Calculated properties

[r²SCAN] LaHg3 (P63/mmc): cell parameter a = 6.904 angstrom, unit-cell edge length c = 5.034 angstrom; vs measured: a = 6.822 Å (Ni3Sn type)
[PBEsol] perovskite CaHfO3, (001) film at -2% biaxial strain, space group P21/m, pseudocubic axes a ≤ b (remark: not checked against measurements): a-axis lattice constant = 3.895 angstrom, b lattice parameter = 3.895 angstrom, cell parameter along the c axis = 4.030 angstrom, cell volume per formula unit = 61.10 Å3, average bond angle at anions shared by neighboring octahedra = 144.7 °, maximum deviation of the cell angles from 90° = 1.9 °
[r²SCAN] NbRh3 (P63/mmc): cell parameter a = 5.5035 angstrom, unit-cell edge length c = 4.4094 angstrom
[r2SCAN+rVV10] polar orthorhombic (Pca21) Hf0.5Zr0.5O2 with Sr on 3.12% of the cation sites and compensating vacancies on 1.56% of the O sites, (001) film at -2% biaxial strain, one quasi-random Zr16Hf15SrO63 cell (remark: not checked against measurements): a-axis lattice constant = 5.156 angstrom, unit-cell parameter b = 4.945 angstrom, unit-cell edge c = 5.156 angstrom
[r²SCAN] wurtzite AlN:C,O (2.08% C and 2.08% O on an anion-site basis), no external stress, supercell composition Al48CN46O (remark: not checked against measurements): a-axis lattice constant = 3.113 angstrom, unit-cell edge c = 4.983 angstrom
[LDA] TiO2 in the anatase structure with Ti-site substitution of 2 Sn per 8 f.u., one SQS realization, zero-stress geometry, s.g. C2/m, axes in the parent anatase setting with a ≤ b (remark: not checked against measurements): a-axis lattice constant = 3.770 angstrom, b lattice parameter = 3.794 angstrom, cell parameter along the c axis = 9.809 angstrom, cell volume per formula unit = 35.07 Å3
[HSE06] wurtzite AlN co-doped with Mg (25% of cation sites) and Mo (8.33% of cation sites), unstressed, disorder represented by a single Al32Mg12Mo4N48 quasirandom cell (remark: not checked against measurements): a-axis lattice constant = 3.206 angstrom, unit-cell edge c = 5.040 angstrom
[LDA] rutile TiO2 with 1 Ti replaced by Ge in a supercell of 8 formula units, (101) epilayer on IrO2 with no strain relaxation, P-1 structure, axes of the rutile prototype (remark: not checked against measurements): a-axis lattice constant = 4.590 angstrom, b lattice parameter = 4.440 angstrom, cell parameter along the c axis = 2.922 angstrom, cell volume per formula unit = 29.77 Å3, maximum deviation of the cell angles from 90° = 0.1 °
[LDA] Pca2₁ Hf0.5Zr0.5O2, (111) film, in-plane biaxial strain -1%, a single quasi-random Hf16Zr16O64 configuration (remark: not checked against measurements): a-axis lattice constant = 5.173 angstrom, unit-cell parameter b = 4.980 angstrom, unit-cell edge c = 4.998 angstrom
[HSE06] polar orthorhombic (space group No. 29) Hf0.5Zr0.5O2 co-substituted with Y (12.5% of cation sites) and Ti (6.25% of cation sites) plus compensating O-site vacancies (3.12% of O sites), unstressed, disorder represented by a single Hf13Zr13Y4Ti2O62 quasirandom cell (remark: not checked against measurements; the polar phase is strongly distorted): a-axis lattice constant = 5.219 angstrom, unit-cell parameter b = 5.092 angstrom, unit-cell edge c = 5.101 angstrom
[LDA] rock salt GaN with Zr on 18.8% of the cation sites and compensating vacancies on 6.25% of the cation sites, stress-free, one quasi-random Ga36Zr9N48 cell (remark: not checked against measurements): a-axis lattice constant = 4.288 angstrom
[r2SCAN+rVV10] B-doped layered hexagonal AlN (16.7% of cation sites, layers held flat), epitaxially strained to the (0001) plane of the wurtzite phase at -3% biaxial strain, single Al40B8N48 SQS (remark: not checked against measurements): a-axis lattice constant = 2.928 angstrom, unit-cell edge c = 5.260 angstrom
[r²SCAN] MgAl2 (I41/amd): cell parameter a = 4.1493 angstrom, unit-cell edge length c = 24.8787 angstrom
[r²SCAN] CrB-type CaSi, with b the longest axis and c the shortest: cell parameter a = 4.544 angstrom, b-axis lattice constant = 10.696 angstrom, unit-cell edge length c = 3.901 angstrom; vs measured: a = 4.59, b = 10.795, c = 3.91 Å (diffraction, on the paper's own axes)
[LDA] wurtzite ZnO alloyed with Be at 25% of the cation sites, (0001) film, in-plane biaxial strain -2%, a single quasi-random Zn36Be12O48 configuration (remark: not checked against measurements): a-axis lattice constant = 2.993 angstrom, unit-cell edge c = 5.025 angstrom
[LDA] Sc-doped wurtzite GaN with Sc on 33.3% of cation sites, confined to alternate (0001) planes, no external stress, supercell composition Ga32Sc16N48: a-axis lattice constant = 3.263 angstrom, unit-cell edge c = 5.184 angstrom
[r²SCAN] LuPdAl (P-62m): cell parameter a = 7.094 angstrom, unit-cell edge length c = 3.904 angstrom
[r2SCAN+rVV10] rutile TiO2 with 1 Ba_Ti and 2 H_i per 8-f.u. cell, lowest-energy configuration in the search, zero-stress geometry, symmetry Cm, a ≤ b along the parent rutile axes (remark: not checked against measurements; the rutile cell is partly reconstructed): a-axis lattice constant = 4.914 angstrom, b lattice parameter = 5.179 angstrom, cell parameter along the c axis = 2.991 angstrom, cell volume per formula unit = 37.27 Å3, maximum deviation of the cell angles from 90° = 11.7 °
[r2SCAN+rVV10] perovskite polymorph of SrHfO3, (001)-oriented film under +1% biaxial strain, Pnma phase, pseudocubic axes with a ≤ b (remark: not checked against measurements): a-axis lattice constant = 4.116 angstrom, b lattice parameter = 4.116 angstrom, cell parameter along the c axis = 4.047 angstrom, cell volume per formula unit = 68.57 Å3, average bond angle at anions shared by neighboring octahedra = 158.0 °
[r²SCAN] polar orthorhombic ZrO2 (space group 29) with cation-site In at 6.25% and compensating O vacancies on 1.56% of the O sublattice, (111) film, in-plane biaxial strain +2%, a single quasi-random Zr30In2O63 configuration (remark: not checked against measurements): a-axis lattice constant = 5.339 angstrom, unit-cell parameter b = 5.121 angstrom, unit-cell edge c = 5.136 angstrom
[LDA] Sc/V co-substituted Pca2₁ ZrO2 (Sc on 6.25% of cation sites, V on 6.25% of cation sites), unstressed, disorder represented by a single Zr28Sc2V2O64 quasirandom cell (remark: not checked against measurements): a-axis lattice constant = 5.220 angstrom, unit-cell parameter b = 4.988 angstrom, unit-cell edge c = 5.023 angstrom
[r²SCAN] wurtzite GaN co-doped with Ca (16.7% of cation sites) and Si (16.7% of cation sites), unstressed, disorder represented by a single Ga32Ca8Si8N48 quasirandom cell (remark: not checked against measurements): a-axis lattice constant = 3.241 angstrom, unit-cell edge c = 5.217 angstrom
[r2SCAN+rVV10] rutile TiO2 with 1 Gd for Ti and 1 interstitial H in 8 formula units, lowest arrangement found, stress-free, space group P1, the ideal rutile cell's axes a ≤ b (remark: not checked against measurements): a-axis lattice constant = 4.650 angstrom, b lattice parameter = 4.765 angstrom, cell parameter along the c axis = 3.034 angstrom, cell volume per formula unit = 33.55 Å3, maximum deviation of the cell angles from 90° = 3.5 °
[r2SCAN+rVV10] polar orthorhombic (Pca21) ZrO2 with La on 6.25% of the cation sites, Ga on 6.25% of the cation sites and compensating vacancies on 3.12% of the O sites, stress-free, one quasi-random Zr28La2Ga2O62 cell (remark: not checked against measurements; the polar phase is strongly distorted): a-axis lattice constant = 5.275 angstrom, unit-cell parameter b = 5.094 angstrom, unit-cell edge c = 5.124 angstrom
[HSE06] wurtzite Ga0.75Sc0.25N alloyed with Al at 16.7% of the cation sites, unstressed, disorder represented by a single Ga28Sc12Al8N48 quasirandom cell (remark: not checked against measurements): a-axis lattice constant = 3.261 angstrom, unit-cell edge c = 5.157 angstrom
[r²SCAN] cubic rocksalt (B1) Ga0.75Sc0.25N with 8.33% yttrium substitution on the cation sublattice, unstressed, disorder represented by a single Ga32Sc12Y4N48 quasirandom cell (remark: not checked against measurements): a-axis lattice constant = 4.380 angstrom
[PBEsol] Lu-doped layered hexagonal GaN (16.7% of cation sites, layers held flat), epitaxially strained to the (0001) plane of the wurtzite phase at +3% biaxial strain, single Ga40Lu8N48 SQS (remark: not checked against measurements): a-axis lattice constant = 3.367 angstrom, unit-cell edge c = 4.772 angstrom
[LDA] (Ca, Zr)-codoped GaN in the rocksalt structure (4.17% and 4.17% of cation sites, respectively), unstressed, disorder represented by a single Ga44Ca2Zr2N48 quasirandom cell (remark: not checked against measurements): a-axis lattice constant = 4.232 angstrom
[r²SCAN] CaRu2P2 (I4/mmm): cell parameter a = 4.045 angstrom, unit-cell edge length c = 9.860 angstrom; vs measured: a = 4.046, c = 9.771 Å (ThCr2Si2 type)
[r²SCAN] wurtzite AlN co-doped with Mg (16.7% of cation sites) and Ta (8.33% of cation sites), (0001) film, in-plane biaxial strain +3%, a single quasi-random Al36Mg8Ta4N48 configuration (remark: not checked against measurements): a-axis lattice constant = 3.279 angstrom, unit-cell edge c = 4.900 angstrom
[LDA] (Ca, V)-codoped AlN in the rocksalt structure (4.17% and 2.08% of cation sites, respectively), unstressed, disorder represented by a single Al45Ca2VN48 quasirandom cell (remark: not checked against measurements): a-axis lattice constant = 4.052 angstrom
[r2SCAN+rVV10] wurtzite GaN alloyed with La at 8.33% of the cation sites, (0001) film, in-plane biaxial strain +2%, a single quasi-random Ga44La4N48 configuration (remark: not checked against measurements): a-axis lattice constant = 3.313 angstrom, unit-cell edge c = 5.185 angstrom